Compound  Symmetry  Functional  Average volume per atom [A^3/atom]  experiment
Cu3FeP12Si8  P1  r2SCAN  17.9  -
AsDyOZn  P4/nmm  r2SCAN  17.1  -
MgAgSb  I-4c2  r2SCAN+rVV10  22.1  volume = 22.27 Å³/atom (diffraction)
GeLaPt  I41md  r2SCAN  23.1  -